Benchmark for ErZn5 (P6/mmm)

Volume
- calculated, MACE-MPA-0 (machine-learned potential): 16.59 Å³/atom
- calculated, PBE: 17.46 Å³/atom
- calculated, PBEsol: 16.38 Å³/atom
- calculated, SevenNet-l3i5 (machine-learned potential): 17.04 Å³/atom
- calculated, r2SCAN: 16.54 Å³/atom
- experiment: 17.54 Å³/atom (diffraction)

Lattice constant c
- calculated, PBE: 4.235 Å
- calculated, PBEsol: 4.154 Å
- experiment: 4.185 Å (diffraction)

Lattice constant a
- calculated, PBE: 5.344 Å
- calculated, PBEsol: 5.227 Å
- experiment: 5.388 Å (diffraction)